Computed values

tetragonal ruthenium(IV) oxide (P4₂/mnm), under uniaxial strain of -0.5% in the [001] direction by optB88-vdW → mean atomic volume 10.7 Å3/atom [experiment: unstrained RuO2 (P42/mnm): volume = 10.46 Å³/atom (diffraction)]
cubic perovskite AlBiO₃ (Pm3̄m) by GGA-PBE → B_0 189 GPa
hcp hafnium (P6₃/mmc) by GGA-PBEsol → volumetric mass density 13.64 g/cc, unit-cell edge length a 3.166 Å, length of lattice vector c 5.005 Å [experiment: density = 13.31 g/cm³ (hexagonal, 298 K), a = 3.188, c = 5.042 Å (hexagonal, 293 K)]
orthorhombic RbPbIClBr (Pmmm) by LDA → enthalpy of formation -1.39 eV/atom
monoclinic RuCo₃Ge₂Si₂ (Cm) by optB86b-vdW → DOS near E_F (about ±0.2 eV) 0.585 states/eV per atom
tetragonal Sn₂HfTiO₆ (I4mm) by PET-OMat-S (machine-learned potential) → mean atomic volume 14.0 Å3/atom
InSn (Cmme) by GGA-PBE → mean atomic volume 28.0 Å3/atom
orthorhombic W₂MoSi₆ (Fmmm) by LAK (remark: doubtful: it includes the strain energy of another functional's geometry) → enthalpy of formation -0.27 eV/atom